{"compound": "Al2 La1 O6 Y1", "space_group": "I-42m, No. 121", "method": "DFT-PBE", "remark": "doubtful", "hole mass (harmonic mean over directions) [m_e]": 1.108}
{"compound": "C4 Hf1 Si3", "space_group": "P3m1, No. 156", "method": "GFN1-xTB (tight binding)", "remark": "doubtful", "hole mass (harmonic mean over directions) [m_e]": 3.570}
{"compound": "Cs4 Se4 Ti1", "space_group": "P-43m, No. 215", "method": "DFT-PBEsol", "remark": "doubtful", "hole mass (harmonic mean over directions) [m_e]": 2.128}
{"compound": "AlGaN2", "space_group": "P3m1", "method": "rSCAN", "hole mass (harmonic mean over directions) [m_e]": 0.668}
{"compound": "lead magnesium niobate", "space_group": "P-3m1, No. 164", "method": "DFT-PBE", "hole mass (harmonic mean over directions) [m_e]": 0.490}
{"compound": "InGa5P3As3", "space_group": "Cm", "system": "-0.75% biaxial strain in the (001) plane", "method": "DFT-PBEsol", "hole mass (harmonic mean over directions) [m_e]": 0.157, "energy relative to the unstrained cell [meV/atom]": 1.175, "mean in-plane stress, positive in tension [GPa]": -1.052}
{"compound": "Hf1 O8 Si1 Zn4", "space_group": "I-4, No. 82", "method": "DFT-PBE", "remark": "doubtful", "hole mass (harmonic mean over directions) [m_e]": 3.468}
{"compound": "Al4 S1 Se1 Te2", "space_group": "Pm, No. 6", "system": "(100) biaxial strain, ε = +1%", "method": "DFT (LDA)", "hole mass (harmonic mean over directions) [m_e]": 1.657}
{"compound": "Ga1 In1 O3", "space_group": "R3c, No. 161", "system": "(10-10) biaxial strain, ε = +1%", "method": "DFT-PBEsol", "remark": "doubtful", "hole mass (harmonic mean over directions) [m_e]": 1.481}
{"compound": "silver sulfide bromide", "space_group": "R3, No. 146", "method": "DFT (LDA)", "remark": "doubtful", "hole mass (harmonic mean over directions) [m_e]": 0.960}
{"compound": "Al1 Ga1 La2 O6", "space_group": "C2/m, No. 12", "system": "(001) biaxial strain, ε = -0.5%", "method": "DFT (LDA)", "remark": "doubtful", "hole mass (harmonic mean over directions) [m_e]": 1.193}
{"compound": "Mg1 O2 Sr1", "space_group": "P4/mmm, No. 123", "method": "AM05", "hole mass (harmonic mean over directions) [m_e]": 1.038, "shear modulus (Hill average) [GPa]": 72.53, "Young's modulus (Hill average) [GPa]": 177.9, "elastic constant C11 [GPa]": 198.9, "elastic constant C12 [GPa]": 67.22}
{"compound": "2H-WSe2", "space_group": "P63/mmc", "system": "+1% uniaxial strain along [1-100]", "expt.": "WSe2 (monolayer, P63/mmc): hole mass 0.45 m_e (monolayer, temperature dependence of Shubnikov-de Haas oscillation amplitude)", "method": "PBE+D3(BJ)", "hole mass (harmonic mean over directions) [m_e]": 0.811, "energy relative to the unstrained cell [meV/atom]": 1.127, "uniaxial stress, positive in tension [GPa]": 1.868}
{"compound": "Cd4 Se1 Te3", "space_group": "Pmm2, No. 25", "system": "(100) biaxial strain, ε = -1.5%", "method": "WC", "hole mass (harmonic mean over directions) [m_e]": 0.140}
{"compound": "MgIn2HfO6", "space_group": "P-3m1", "method": "r2SCAN+D3(BJ)-ATM", "remark": "doubtful", "hole mass (harmonic mean over directions) [m_e]": 1.683}
{"compound": "Mg1 O2 Sn1", "system": "ultrathin sheet, biaxial in-plane strain ε = +1%", "method": "DFT (LDA)", "remark": "doubtful: it relaxed to a cell whose proportions differ from the given one's by over 8%", "hole mass (harmonic mean over directions) [m_e]": 1.401, "energy relative to the unstrained cell [meV/atom]": 1.282, "mean in-plane stress, positive in tension [N/m]": 1.659}